{"compound": "antifluorite Be2B", "method": "PBEsol", "cell volume per atom [A^3/atom]": 7.9, "experiment": "volume = 8.49 Å³/atom (diffraction)"}
{"compound": "antifluorite Li2Te", "method": "B3LYP", "cell volume per atom [A^3/atom]": 23.5, "experiment": "volume = 22.93 Å³/atom (diffraction)"}
{"compound": "cesium lutetium selenide CsLu7Se11", "space_group": "Cmce, No. 64", "method": "HSE06", "cell volume per atom [A^3/atom]": 29.0, "experiment": "volume = 28.19 Å³/atom (293 K, diffraction)"}
{"compound": "rubidium lead bromide RbPb2Br5", "space_group": "I4/mcm, No. 140", "method": "PBE+D3", "cell volume per atom [A^3/atom]": 32.1, "experiment": "volume = 32.05 Å³/atom (diffraction)"}
{"compound": "barium iron selenide BaFe2Se3", "space_group": "Pnma, No. 62", "method": "rVV10", "cell volume per atom [A^3/atom]": 24.5, "experiment": "volume = 24.50 Å³/atom (5 K, diffraction)"}
{"compound": "zinc blende GaP", "space_group": "F-43m, No. 216", "method": "MS2", "cell volume per atom [A^3/atom]": 20.3, "experiment": "volume = 20.24 Å³/atom (diffraction)"}
{"compound": "GdSi", "space_group": "Pnma", "method": "BLYP", "cell volume per atom [A^3/atom]": 23.4, "experiment": "volume = 22.12 Å³/atom (diffraction)"}
{"compound": "Ti2GeC MAX phase", "method": "LAK", "cell volume per atom [A^3/atom]": 13.6}
{"compound": "sillenite Bi12TiO20", "method": "PBE", "cell volume per atom [A^3/atom]": 16.8, "experiment": "volume = 16.09 Å³/atom (293 K, diffraction)"}
{"compound": "MnP-type PtGe", "method": "HSE06+D3", "cell volume per atom [A^3/atom]": 15.6, "experiment": "volume = 16.08 Å³/atom (diffraction)"}
{"compound": "Heusler Ni2VGa", "method": "OFR2", "cell volume per atom [A^3/atom]": 11.7, "experiment": "volume = 12.23 Å³/atom (diffraction)"}
{"compound": "ZB GaAs", "method": "PBEsol", "cell volume per atom [A^3/atom]": 22.7, "experiment": "volume = 22.59 Å³/atom (diffraction)"}
{"compound": "cesium mercury sulfide Cs2Hg6S7", "space_group": "P4_2nm, No. 102", "method": "HSE06+D3", "cell volume per atom [A^3/atom]": 26.6, "experiment": "volume = 27.62 Å³/atom (215 K, diffraction)"}
{"compound": "SbF3", "space_group": "Ama2, No. 40", "method": "HSE06", "cell volume per atom [A^3/atom]": 17.9, "experiment": "volume = 16.76 Å³/atom (diffraction)"}
{"compound": "Pb4V2O4(Se2O5)(SeO3)4", "space_group": "Fdd2, No. 43", "method": "r²SCAN+rVV10", "cell volume per atom [A^3/atom]": 14.7, "experiment": "volume = 15.07 Å³/atom (296 K, diffraction)"}
{"compound": "hauerite (MnS2)", "space_group": "Pa-3, No. 205", "method": "AM05", "cell volume per atom [A^3/atom]": 13.3, "experiment": "volume = 18.76 Å³/atom (diffraction)"}